{"compound": "ZrTaV2Ge2", "space_group": "P4mm", "system": "Hf substituting for Zr, 1 in 4", "method": "r2SCAN+SOC", "density of states N(E) averaged over approximately EF ± 0.4 eV [states/eV per atom]": 0.436}
{"compound": "Co4Pt3Pd", "space_group": "P4/mmm, tetragonal", "system": "Ir_{Pt} center (site 1 of 2), 16.7% Ir", "method": "TM", "density of states N(E) averaged over approximately EF ± 0.4 eV [states/eV per atom]": 1.069, "spin polarization near EF [%]": -46.48, "net spin magnetisation per cell [μ_B]": 18.03, "largest atomic spin magnetic moment [μ_B]": 1.931}
{"compound": "HfZrBi(110) slab", "space_group": "I4mm, tetragonal", "system": "13.2 Å film", "method": "r2SCAN+SOC", "electron work function [eV]": 3.79}
{"compound": "ThPo2Br2", "space_group": "C2/m", "system": "(001) surface, 13.5 Å film", "method": "HSEsol", "remark": "doubtful: the gap is so narrow that the bands may be crossed or inverted", "calculated minimum direct band gap [eV]": 0.303}
{"compound": "WSeTe", "space_group": "Pmmn, orthorhombic", "method": "r2SCAN+rVV10", "mean atomic volume [Å^3/atom]": 23.4}
{"compound": "defect wurtzite HC2N3", "method": "HSE06", "unit cell dimension a [angstrom]": 7.604, "unit cell dimension b [angstrom]": 4.471, "length of lattice vector c [angstrom]": 4.018, "density ρ [g/cm3]": 3.260, "average nearest-neighbor distance [angstrom]": 1.304, "closest atom–atom distance [angstrom]": 1.020, "experimental value": "a = 7.536, b = 4.435, c = 4.03 Å (electron diffraction, on the paper's own axes)"}
{"compound": "TaRh3", "space_group": "P63/mmc", "system": "(10-10) surface, 9.5 Å film", "method": "PET-OMat-S (machine-learned potential)", "specific surface energy [J/m²]": 2.49}
{"compound": "BiSF(11-20) slab", "space_group": "P63mc, hexagonal", "system": "8.1 Å film", "method": "r2SCAN", "calculated minimum direct band gap [eV]": 2.269}
{"compound": "K2CaBr4", "system": "(100)-oriented film, about 12 Å thick (on the ordered crystal's own axes)", "method": "HISS+SOC", "valence band maximum below the vacuum level [eV]": 7.19}
{"compound": "MgZnGa", "space_group": "C2/m", "system": "(001) surface, 14.8 Å film", "method": "PBEsol", "density of states N(E) averaged over approximately EF ± 0.2 eV [states/eV per atom]": 0.306}
{"compound": "CuNi3Sn2Sb(010) slab", "space_group": "Cm, monoclinic", "system": "8.0 Å film", "method": "BEEF-vdW", "density of states N(E) averaged over approximately EF ± 0.2 eV [states/eV per atom]": 0.653}
{"compound": "KHfO3", "space_group": "C2/m", "system": "neutral K vacancy, 40-atom cell, from the pure elements", "method": "r2SCAN+D3(BJ)", "E_f [eV]": 3.75}